First-principles data

## Ru2N (R-3m), at 8 GPa
r²SCAN+SOC results
density of states within about 0.2 eV of the Fermi level: 1.015 states/eV per atom
mean Fermi velocity: 4.411 10⁵ m/s

## LaIrZn (P-6m2), +2.4% uniaxial strain along [1-100]
HSEsol results
density of states within about 0.2 eV of the Fermi level: 0.407 states/eV per atom
mean Fermi velocity: 4.912 10⁵ m/s
energy relative to the unstrained cell: -1.230 meV/atom
uniaxial stress, positive in tension: -0.975 GPa

## MAX-phase niobium germanium carbide
HSE06 results
density of states within about 0.2 eV of the Fermi level: 0.279 states/eV per atom

## trigonal NiPtBi2 (P-3m1, trigonal)
WC results
density of states within about 0.2 eV of the Fermi level: 0.560 states/eV per atom
mean Fermi velocity: 7.315 10⁵ m/s

## tetragonal Mo2NbIr (P42/mmc, tetragonal)
MS-PBEl results
density of states within about 0.2 eV of the Fermi level: 1.186 states/eV per atom

## Pt2NiRu5 (I4/mmm)
WC results
density of states within about 0.2 eV of the Fermi level: 1.292 states/eV per atom

## hexagonal Ru3Sb (P63/mmc, hexagonal)
PBEsol results
density of states within about 0.2 eV of the Fermi level: 1.596 states/eV per atom
shear modulus (Hill average): 30.62 GPa
Young's modulus (Hill average): 88.36 GPa
elastic constant C11: 299.8 GPa
elastic constant C12: 249.8 GPa
elastic constant C13: 200.5 GPa

## cubic YIr4In (F-43m, cubic)
GAM results
density of states within about 0.2 eV of the Fermi level: 1.072 states/eV per atom

## CsCl-type TiCo, +1% biaxial strain parallel to (110)
r²SCAN+SOC results
density of states within about 0.2 eV of the Fermi level: 0.600 states/eV per atom
largest spin moment on one atom: 1.389 μB
largest orbital moment on one atom, in size: 0.040 μB

## orthorhombic Ta2NbWRu2 (Cmmm, orthorhombic), under uniaxial strain of +1.5% in the [001] direction
HSE06 results
density of states within about 0.2 eV of the Fermi level: 0.422 states/eV per atom
energy relative to the unstrained cell: 4.287 meV/atom
uniaxial stress, positive in tension: 5.213 GPa

## orthorhombic CoIrGe2 (Pmn21, orthorhombic), under uniaxial strain of +2% in the [010] direction
r2SCAN results
density of states within about 0.2 eV of the Fermi level: 0.681 states/eV per atom
energy relative to the unstrained cell: 2.440 meV/atom
uniaxial stress, positive in tension: 2.663 GPa

## rhombohedral SnGe5C2 (R3m, rhombohedral), +1.5% biaxial strain parallel to (0001)
TM results
density of states within about 0.2 eV of the Fermi level: 0.092 states/eV per atom

## tetragonal RuNi5Sn2 (I4/mmm, tetragonal)
PBEsol results
density of states within about 0.2 eV of the Fermi level: 1.240 states/eV per atom
spin polarisation near the Fermi level: -26.30 %
shear modulus (Hill average): 76.66 GPa
Young's modulus (Hill average): 203.3 GPa
elastic constant C11: 336.8 GPa
elastic constant C12: 101.8 GPa

## orthorhombic Sc2ZrSe4 (Cmmm, orthorhombic)
PBEsol results
density of states within about 0.2 eV of the Fermi level: 0.496 states/eV per atom
shear modulus (Hill average): 45.24 GPa
Young's modulus (Hill average): 111.5 GPa
Poisson's ratio (Hill average): 0.233
longitudinal speed of sound in a polycrystal: 4.881 km/s
transverse speed of sound in a polycrystal: 2.881 km/s

## monoclinic CuC2N2S2 (C2/m, monoclinic)
r²SCAN+rVV10 results
density of states within about 0.2 eV of the Fermi level: 0.121 states/eV per atom
spin polarisation near the Fermi level: -99.41 %
largest spin moment on one atom: 0.557 μB
lab value: CuC2N2S2 (triclinic chain structure, P-1): ordered moment = 0.3 μB (for Cu, 1.4 K, powder neutron diffraction)

## BaLaNi2Ru2Ge4 (C222)
r2SCAN results
density of states within about 0.2 eV of the Fermi level: 0.542 states/eV per atom

## Ag2CuGeS4 (I-4)
HSE06 results
density of states within about 0.2 eV of the Fermi level: 0.647 states/eV per atom

## Hf2RuCu (Fm-3m)
LDA results
density of states within about 0.2 eV of the Fermi level: 0.728 states/eV per atom
mean Fermi velocity: 3.892 10⁵ m/s

## trigonal Au2AgSn2 (P-3m1, trigonal)
optB88-vdW results
density of states within about 0.2 eV of the Fermi level: 0.357 states/eV per atom

## tetragonal MoAuZn (P4mm, tetragonal)
PBEsol results
density of states within about 0.2 eV of the Fermi level: 0.593 states/eV per atom
shear modulus (Hill average): 59.53 GPa
Young's modulus (Hill average): 160.9 GPa
elastic constant C11: 315.6 GPa
elastic constant C12: 108.6 GPa
elastic constant C13: 144.2 GPa

## MnP-type nickel monosilicide
HSE06 results
density of states within about 0.2 eV of the Fermi level: 0.189 states/eV per atom

## rhombohedral PtFe3 (R-3m, rhombohedral)
LDA results
density of states within about 0.2 eV of the Fermi level: 1.147 states/eV per atom
mean Fermi velocity: 2.536 10⁵ m/s
spin polarisation near the Fermi level: -55.38 %
largest spin moment on one atom: 2.677 μB
lab value: PtFe3 (Cu3Au type, Pm-3m): ordered moment = 2.7 μB (for Fe, 4.2 K, atomically ordered)

## cubic Si4C3Ge (P-43m, cubic), +0.5% biaxial strain parallel to (001)
PBEsol results
density of states within about 0.2 eV of the Fermi level: 0.138 states/eV per atom
energy relative to the unstrained cell: 0.521 meV/atom
mean in-plane stress, positive in tension: 1.443 GPa

## YIr (P63/mmc)
LDA+U+SOC results
remark: doubtful
density of states within about 0.2 eV of the Fermi level: 0.776 states/eV per atom

## cubic IrCu3 (Pm-3m, cubic)
r2SCAN results
remark: doubtful
density of states within about 0.2 eV of the Fermi level: 0.691 states/eV per atom

## monoclinic Y2Sc2Se3S (Pm, monoclinic), -3% biaxial strain in (001), no Poisson relaxation
r2SCAN results
density of states within about 0.2 eV of the Fermi level: 0.233 states/eV per atom
energy relative to the unstrained cell: 25.34 meV/atom
mean in-plane stress, positive in tension: -6.675 GPa

## orthorhombic Zr2WN3 (Immm, orthorhombic)
revTPSS results
density of states within about 0.2 eV of the Fermi level: 0.384 states/eV per atom

## tetragonal TaNbAl6 (P4/mmm, tetragonal)
PBEsol results
density of states within about 0.2 eV of the Fermi level: 0.784 states/eV per atom

## rhombohedral BaLa2Pt (R3m, rhombohedral), lattice parameters set to BaLa2Co values
HSE06 results
density of states within about 0.2 eV of the Fermi level: 1.044 states/eV per atom
mean Fermi velocity: 2.120 10⁵ m/s

## LaScSi (P4/nmm)
optB86b-vdW results
density of states within about 0.2 eV of the Fermi level: 1.499 states/eV per atom

## SrHgSn (P63mc)
rev-vdW-DF2 results
density of states within about 0.2 eV of the Fermi level: 0.176 states/eV per atom

## Au2Al (C2/m)
SG4 results
remark: doubtful: it relaxed to a cell whose proportions differ from the given one's by over 8%
density of states within about 0.2 eV of the Fermi level: 0.250 states/eV per atom